DFT results

crystal  symmetry  system  method  remark  V/N [Å³ per atom]  observed
YHf2Al6  P6/mmm  -  LDA  -  18  -
niobium indium carbide (Nb2InC)  R-3m, rhombohedral  -  r2SCAN  -  16  -
RbYIn2I6  R3, rhombohedral  -  r2SCAN  -  48  -
cyclohexasulfur (sulfur)  -  P = 0.5 GPa  SevenNet-l3i5+D3(BJ) (machine-learned potential)  doubtful: it relaxed to a cell whose proportions differ from the given one's by over 8%  21  S (R-3) at ambient pressure: volume 23.56 Å³/atom (183 K, diffraction)
Pd2CuSn4  R-3m  at 2 GPa  r2SCAN  -  20  -
SrZn2AlSi  Imm2, orthorhombic  -  HSE06  -  20  -
Cs2TiF4Cl2  C2/m, monoclinic  -  HSE06  -  28  -
wurtzite cadmium selenide  -  P = 1 GPa  r2SCAN  -  28  CdSe (P63mc) at ambient pressure: volume 28.05 Å³/atom (diffraction)
GeAsSe  Pnna  -  rVV10  -  27  volume 24.94 Å³/atom (diffraction)
Ba2CaMgZn2Se6  C2/m  -  LDA  -  25  -
SrYScTe4  P2/m, monoclinic  -  r2SCAN  -  36  -
manganese (Mn)  R-3m, rhombohedral  -2% (0001) biaxial strain  MEAM (force field)  -  12  unstrained Mn (I-43m): volume 12.20 Å³/atom (diffraction)
CdRh2Zn  Fm-3m, cubic  -  LDA  -  14  -
cubic ReO3  Pm-3m  -  SOGGA  -  13  volume 13.02 Å³/atom (diffraction)
Sn5S2Se3  I4/mmm, tetragonal  -  MACE-MPA-0 (machine-learned potential)  -  27  -
Nb3Mo5  Fmmm, orthorhombic  -  r2SCAN+SOC  -  16  -